[GGA-PBEsol] MgSiN₂ (magnesium silicon nitride) (space group R3m), (112̄0) face, film thickness 4.6 Å: ionization potential = 5.1 eV
[GGA-PBE] Ga2AlPSb2 (space group P3m1), (11-20) surface, 6.3 Å film: ionization potential = 4.8 eV
[HSE] Li₂SnN₂(112̄0) surface (space group P3̄m1), film thickness 9.8 Å: ionization potential = 5.1 eV
[PBEsol+D3] Cu₂O (red copper oxide) (space group Pn3̄m), (111) face, film thickness 5.0 Å: ionization potential = 5.3 eV; vs experimental value: ionisation energy = 5.62 eV (cuprite, simple cubic, (111) face, 300 K, photoemission with 6 eV laser light)
[HSEsol] Al2TeS, sheet (remark: doubtful): ionization potential = 5.5 eV
[GGA-PBEsol] ordered Cd₀.₅Hg₀.₅S(112̄0) surface (space group P3m1), film thickness 4.2 Å: ionization potential = 5.9 eV
[GGA-PBE] Mg₂Si (dimagnesium silicide) (space group Fm3̄m), (111) face, film thickness 11.0 Å: ionization potential = 3.3 eV
[WC] rutile-type manganous fluoride(001) surface, film thickness 8.3 Å (remark: not the ground state): ionization potential = 4.1 eV
[optB88-vdW] orthorhombic silicon monophosphide (space group Cmc2₁), 2D slab, layer count 1: ionization potential = 6.0 eV
[PBE+D3(BJ)] Bi₂SSeTe (space group R3m), 2D slab, 3 layers thick (remark: doubtful): ionization potential = 5.8 eV
[r²SCAN] ordered Mg₀.₅Zn₀.₅Se, film, in (112̄0) orientation,, thickness: approx. 10 Å: ionization potential = 6.3 eV
[HSE06@PBE] C (carbon) (space group Fd3̄m), (110) face, H-terminated 5.0 Å slab: ionization potential = 4.1 eV
[HSE] marcasite ferrous disulfide(010) surface (space group Pnnm), film thickness 5.4 Å (remark: doubtful): ionization potential = 6.1 eV
[GGA-PBEsol] ordered GaTe₀.₅Se₀.₅, 2D slab (remark: doubtful): ionization potential = 5.4 eV
[PBE+D3(BJ)] SbAsP₂ (space group P1), 2D slab, 2 layers thick (remark: doubtful): ionization potential = 3.7 eV
[WC] GaBAsSb(112̄0) surface (space group R3m), film thickness 3.8 Å: ionization potential = 5.0 eV
[r²SCAN] WMoSe4 (space group C2/m), sheet, 2 layers: ionization potential = 5.3 eV
[HSE] ordered InSe₀.₅S₀.₅, 2D slab (remark: doubtful): ionization potential = 6.6 eV
[vdW-DF-cx] baddeleyite (zirconium(IV) oxide), (010) face, film thickness 10.5 Å: ionization potential = 3.5 eV
[r²SCAN] rock salt aluminium nitride(001) surface, film thickness 6.1 Å: ionization potential = 5.0 eV; vs experimental value: AlN (P63mc): ionisation energy = 9.5 eV (air-exposed epitaxial film, unchanged after sputter and anneal, synchrotron ARUPS)
[DFT-LDA] K₂AgTaS₄(010) surface (space group Fddd), film thickness 16.9 Å: ionization potential = 5.2 eV
[RPBE+D3] hexagonal Li3Sb (space group P63/mmc), (0001) surface, 4.2 Å film: ionization potential = 2.8 eV; vs experimental value: Li3Sb (α, Na3As type, P63/mmc): ionisation energy = 3.9 eV (photoemissive threshold)
[DFT-LDA] tetragonal zirconium oxide sulfide(100) surface, film thickness 3.6 Å: ionization potential = 6.7 eV
[GGA-PBEsol] Cd₅S₂SeTe₂(112̄0) surface (space group R3m), film thickness 8.7 Å: ionization potential = 5.6 eV
[r²SCAN] zinc blende gallium monoarsenide(110) surface (space group F4̄3m), film thickness 6.1 Å: ionization potential = 5.3 eV; vs experimental value: ionisation energy = 5.56 eV ((110) face)
[r2SCAN+D3(BJ)] GaSe (gallium monoselenide) (space group C2/m), 2D slab, 2 layers thick: ionization potential = 5.3 eV; vs experimental value: GaSe (P-6m2): ionisation energy = 5.4 eV (ultraviolet photoemission in ultrahigh vacuum)
[GGA-PBE] 3C-carborundum(110) surface, H-terminated 12.4 Å slab: ionization potential = 5.1 eV
[HSE06@PBE] ordered InTe₀.₂₅S₀.₇₅, 2D slab (remark: doubtful): ionization potential = 6.0 eV
[GGA-PBE] ordered Sn₀.₂₅Si₀.₇₅(112̄0) surface (space group R3m), H-terminated 6.1 Å slab: ionization potential = 4.8 eV
[HSE] Mg₂CaCl₆, 2D slab: ionization potential = 9.2 eV
[WC] scheelite-type yttrium orthoarsenate(001) surface, film thickness 11.1 Å: ionization potential = 7.3 eV
[PBE0@PBE] PbSnSSe(112̄0) surface (space group R3m), film thickness 8.5 Å: ionization potential = 5.2 eV